## ScTe in P6_3/mmc, -1% biaxial strain parallel to (0001)
r2SCAN meta-GGA results
atomic volume: 25.2 Å³ per atom
experiment: unstrained ScTe (P63/mmc): volume 24.71 Å³/atom (293 K, diffraction)

## alpha-Zn2V2O7 in C2/c
r2SCAN meta-GGA results
orientationally averaged effective hole mass (harmonic average): 2.102 m_e

## LiCoSi2O6 in R3
r2SCAN meta-GGA results
average electron effective mass: 3.31 m_e

## W3ZrS7Se, 2D sheet
SCAN results
density of states within about 0.2 eV of the Fermi energy: 0.433 states/eV per atom

## Co4Ni3Al in P2/m
DFT (PBEsol) results
net magnetization: 0.89 μ_B/atom

## Ca3Sc2O7 in I4/mmm, on the lattice of Ba3Sc2O7
DFT (PBEsol) results
remark: doubtful: the average over energy may be far from the value at the Fermi level itself, and can even change the other way
density of states within about 0.4 eV of the Fermi energy: 0.940 states/eV per atom

## Ti2RuNiBi2 in I-42d
DFT (PBEsol) results
Debye temperature from elastic constants: 282.3 K

## Zr3Se2 in I4/mmm
DFT-LDA results
density of states within about 0.2 eV of the Fermi energy: 0.438 states/eV per atom

## Mg2PbZnTe4 in Cm
HSE06 hybrid DFT results
remark: doubtful: it includes the strain energy of another functional's geometry
formation enthalpy: -0.69 eV per atom

## La2BiTe in Cmme
DFT (PBEsol) results
density of states within about 0.4 eV of the Fermi energy: 0.524 states/eV per atom
G_Hill: 28.26 GPa
E_VRH: 72.78 GPa
highest Γ-point phonon frequency of the simulation cell: 141.4 cm⁻¹
energy relative to the I41/amd ordering: 1.919 meV atom⁻¹
Poisson's ratio (Voigt–Reuss–Hill average): 0.288

## ordered Ga0.75Al0.25Te0.25Se0.75 in P3m1, under 4 GPa
PET-OMAD-S+D3(BJ) (machine-learned potential) results
atomic volume: 22.3 Å³ per atom

## C10H8BF2N2 in P-1
rVV10 results
remark: without LO-TO splitting
top zone-centre optical mode: 3137 cm⁻¹

## SrO2 in C2/c, sheared by +2.25% between the [010] and [001] axes
GLLB-SC results
computed lowest direct bandgap: 6.051 eV

## NiZnC4N4 in P4_2/mcm, under 9 GPa
HSE06 hybrid DFT results
mass density: 2.681 g/cm3
mean nearest-neighbor separation: 1.290 angstrom
d_min(Ni–first shell): 1.798 angstrom
longest Ni–neighbour distance in the first coordination sphere: 1.798 angstrom
volume strain ε_V: -22.86 %

## ReSTe in F-43m
HSE06 hybrid DFT results
computed lowest direct bandgap: 1.165 eV
G_Hill: 52.41 GPa
E_VRH: 130.0 GPa
C11: 143.1 GPa
C12: 53.64 GPa
C44: 58.28 GPa

## TiMn2 in Fd-3m, two-up, two-down spin sequence
DFT-LDA results
density of states within about 0.2 eV of the Fermi energy: 1.622 states/eV per atom
highest spin moment of any atom: 0.001 Bohr magnetons

## Ca2CoRh3 in R-3m
AM05 results
remark: doubtful: it includes the strain energy of another functional's geometry
formation enthalpy: -0.22 eV per atom

## LaYO3 in Pm-3m
r2SCAN meta-GGA results
median optical transition energy: 6.369 eV

## Zr3P4 in I-43d
DFT (PBEsol) results
formation enthalpy: -1.21 eV per atom

## Mo2Ni7 in C2/m
r2SCAN meta-GGA results
mass density: 9.697 g/cm3
mean nearest-neighbor separation: 2.333 angstrom
lattice constant a: 4.440 angstrom
unit-cell edge length b: 8.015 angstrom
length of lattice vector c: 6.210 angstrom
β (conventional cell): 110.9 deg

## V2WS4Te2 in P3m1, at the lattice parameters of Ta2WS4Te2
HSE06+D3(BJ) results
density of states within about 0.2 eV of the Fermi energy: 0.197 states/eV per atom
spin polarization ratio near the Fermi energy: 13.39 %
highest spin moment of any atom: 1.367 Bohr magnetons

## RuPd2NiSi4 in Pm
DFT-LDA results
density of states within about 0.2 eV of the Fermi energy: 0.225 states/eV per atom

## LiFeSe2 in R-3m
DFT (PBEsol) results
atomic volume: 16.4 Å³ per atom

## Ti5C2N3 in Immm, (001) biaxial strain, ε_∥ = +3%, ε_⊥ = 0
PBEsol+DMFT results
largest paramagnetic-state d-shell local moment at long times: 0.123 Bohr magnetons
maximum instantaneous local moment of a d shell: 1.468 Bohr magnetons
mass enhancement m*/m: 1.162